Simulation summary

Q: What does PET-OMAD-S (machine-learned potential) give for SrCa2Al (P4mm)?
A: The V/N is 35.0 A^3/atom.

Q: What does HSE06+BSE give for HfZrN2O (I4mm) (under 6 GPa)?
A: The ground-state direct-exciton binding energy is 0.335 eV, the lowest bright exciton energy is 2.912 eV and the BSE refractive index at 589 nm is 2.497.

Task: estimate the PBEsol result for B2PAs (I-42d) (-4.5% uniaxial strain parallel to [110]) (remark: doubtful).
Answer: mean high-frequency relative permittivity 9.738 and n_avg (long-wavelength limit, mean over directions) 3.120

Q: What does LDA give for Cd3ZnSe2Te2 (Amm2)?
A: The incompressibility is 52 GPa.

Task: estimate the GFN1-xTB (tight binding) result for SiC (Imm2) ((100) biaxial strain, ε = -1.6%).
Answer: V/N 11.3 A^3/atom
In experiments on unstrained SiC (R3m), the volume is 10.35 Å³/atom (diffraction).

Task: estimate the PBEsol result for K3Mg2BiO6 (C2/m).
Answer: V/N 13.6 A^3/atom

Q: What does PBEsol give for HfZr3O (Pm-3m)?
A: The DOS within ~0.2 eV of EF is 0.753 states/eV per atom, the Voigt–Reuss–Hill shear modulus is 72.09 GPa, the isotropic Young's modulus in the Voigt–Reuss–Hill (VRH) scheme is 184.7 GPa, the c11 is 218.7 GPa, the c12 is 101.8 GPa and the c44 is 82.91 GPa.

Task: estimate the PBEsol result for LiYF4 (P4/mmm).
Answer: min. optical phonon freq. at Γ (imag. as negative) -89.84 1/cm, mean high-frequency relative permittivity 2.369, n_avg (long-wavelength limit, mean over directions) 1.539 and linear birefringence (e-ray index minus o-ray index) -0.058
Experiment gives LiYF4 (I41/a) a refractive index of 1.448 (at 1053 nm).

Task: estimate the PBEsol result for BaCd3Te4 (P4/mmm).
Answer: DOS within ~0.2 eV of EF 0.437 states/eV per atom

Q: What does PBEsol+D3 give for Ca4MgZnO6 (C2/m)?
A: The E_form is -2.97 eV/atom.

Task: estimate the PET-MAD-S 1.6 (machine-learned potential) result for Ge5S2Se2Te (R3m).
Answer: V/N 23.5 A^3/atom

Task: estimate the MACE-MPA-0 (machine-learned potential) result for SrYAu2Ga2 (P-3m1) (remark: without LO-TO splitting).
Answer: highest Γ-point phonon frequency 168 1/cm

Q: What does BLYP give for Rh3Pd (I4/mmm)?
A: The V/N is 15.2 A^3/atom.

Q: What does HISS give for zincite (ZnO) (+1% [1-100] uniaxial strain, lateral dimensions fixed)?
A: The min. optical phonon freq. at Γ (imag. as negative) is 104.7 1/cm.

Q: What does PET-MAD-S 1.6 (machine-learned potential) give for NaRhS2 (P-3m1)?
A: The incompressibility is 72 GPa.

Task: estimate the r²SCAN result for NaBaAgSnTeS3 (P1).
Answer: E_form -1.09 eV/atom